Computed values

At the DFT-r2SCAN level, Ca4GeO6 (space group R-3c) shows a max. principal κ_L (300 K, BTE, r2SCAN) of 6.86 W/(m K).

According to r2SCAN+rVV10, alpha-Bi2O3 (space group P21/c) has a max. principal κ_L (300 K, BTE, r2SCAN) of 2.56 W/(m K).

According to DFT-r2SCAN, dolomite-type SrSn(BO3)2 (space group R-3) has a max. principal κ_L (300 K, BTE, r2SCAN) of 8.78 W/(m K).

At the DFT-r2SCAN level, Sr6YSc(BO3)6 (space group R-3) shows a max. principal κ_L (300 K, BTE, r2SCAN) of 1.83 W/(m K).

At the DFT-r2SCAN level, K2Si4O9 (space group P-1) shows a max. principal κ_L (300 K, BTE, r2SCAN) of 2.14 W/(m K).

At the DFT-r2SCAN level, Sn7GeO16 (space group Immm) shows a max. principal κ_L (300 K, BTE, r2SCAN) of 28.99 W/(m K).

According to DFT-r2SCAN, NaP (space group P212121) has a max. principal κ_L (300 K, BTE, r2SCAN) of 1.35 W/(m K).

At the DFT-r2SCAN level, Pr2SeS2 (space group P-3m1) shows a max. principal κ_L (300 K, BTE, r2SCAN) of 2.34 W/(m K).

At the r2SCAN+rVV10 level, BaSiP2 (space group C2/c) shows a max. principal κ_L (300 K, BTE, r2SCAN) of 1.32 W/(m K).

At the DFT-r2SCAN level, orthorhombic perovskite ScAlO3 shows a max. principal κ_L (300 K, BTE, r2SCAN) of 13.12 W/(m K) and a κ_L(isotopically pure)/κ_L(natural) − 1 (r2SCAN, 300 K) of 0.27 %.

At the r2SCAN+rVV10 level, SnP2S6 (space group R3) shows a max. principal κ_L (300 K, BTE, r2SCAN) of 7.57 W/(m K).

According to DFT-r2SCAN, Ca3Zr2O7 (space group Cmc21) has a max. principal κ_L (300 K, BTE, r2SCAN) of 3.82 W/(m K).

At the DFT-r2SCAN level, Sr2MgWO6 (space group I4/m) shows a max. principal κ_L (300 K, BTE, r2SCAN) of 3.10 W/(m K).

At the DFT-r2SCAN level, 2H-YCuO2 shows a max. principal κ_L (300 K, BTE, r2SCAN) of 27.86 W/(m K).

According to r2SCAN+rVV10, chalcopyrite AgGaS2 (space group I-42d) (temperature: 300) has a max. principal κ_L (300 K, BTE, r2SCAN) of 1.02 W/(m K), a Tr(κ_L)/3 of the isotopically pure material at 300 K (BTE, r2SCAN functional) of 0.97 W/(m K), a Γ_4ph/Γ_total of heat-carrying phonons at 300 K (r2SCAN, BTE) of 34.0 %, a phonon mean free path at 50% cumulative lattice thermal conductivity at 300 K (BTE, r2SCAN) of 6.4 nm, a r2SCAN phonon thermal conductivity in the a direction at 300 K from Boltzmann transport theory of 1.02 W/(m K) and a component of the lattice thermal conductivity tensor along b at 300 K (DFT-r2SCAN, BTE) of 1.02 W/(m K). In experiments on it, the thermal conductivity is 1.5 W/(m K) (in the basal plane, 300 K).

At the r2SCAN+rVV10 level, Mg2CdZn2Te5 (space group C2) (temperature: 300) shows a max. principal κ_L (300 K, BTE, r2SCAN) of 6.20 W/(m K), a Tr(κ_L)/3 of the isotopically pure material at 300 K (BTE, r2SCAN functional) of 6.09 W/(m K), a Γ_4ph/Γ_total of heat-carrying phonons at 300 K (r2SCAN, BTE) of 18.0 %, a phonon mean free path at 50% cumulative lattice thermal conductivity at 300 K (BTE, r2SCAN) of 220.2 nm, a r2SCAN phonon thermal conductivity in the a direction at 300 K from Boltzmann transport theory of 6.19 W/(m K) and a component of the lattice thermal conductivity tensor along b at 300 K (DFT-r2SCAN, BTE) of 5.76 W/(m K).

According to DFT-r2SCAN, SrTe2 (space group I4/mcm) has a max. principal κ_L (300 K, BTE, r2SCAN) of 1.78 W/(m K).

According to r2SCAN+rVV10, PbS2 (space group P-3m1) has a max. principal κ_L (300 K, BTE, r2SCAN) of 5.51 W/(m K).

According to r2SCAN+rVV10, CdSiN2 (space group Pna21) has a max. principal κ_L (300 K, BTE, r2SCAN) of 29.79 W/(m K).

According to r2SCAN+rVV10, Mg2HgTe3 (space group Cc) has a max. principal κ_L (300 K, BTE, r2SCAN) of 1.27 W/(m K).

According to DFT-r2SCAN, YbBr2 (space group Pnnm) has a max. principal κ_L (300 K, BTE, r2SCAN) of 1.15 W/(m K).

According to r2SCAN+rVV10, MgIn2GeN4 (space group Pmn21) (temperature: 300) has a max. principal κ_L (300 K, BTE, r2SCAN) of 52.70 W/(m K), a Tr(κ_L)/3 of the isotopically pure material at 300 K (BTE, r2SCAN functional) of 47.94 W/(m K), a Γ_4ph/Γ_total of heat-carrying phonons at 300 K (r2SCAN, BTE) of 3.4 %, a phonon mean free path at 50% cumulative lattice thermal conductivity at 300 K (BTE, r2SCAN) of 346.5 nm, a r2SCAN phonon thermal conductivity in the a direction at 300 K from Boltzmann transport theory of 52.70 W/(m K) and a component of the lattice thermal conductivity tensor along b at 300 K (DFT-r2SCAN, BTE) of 43.14 W/(m K).

At the DFT-r2SCAN level, InSnO3 (space group P-31m) shows a max. principal κ_L (300 K, BTE, r2SCAN) of 24.79 W/(m K).

At the DFT-r2SCAN level, TbMoO4F (space group P21/c) shows a max. principal κ_L (300 K, BTE, r2SCAN) of 2.88 W/(m K).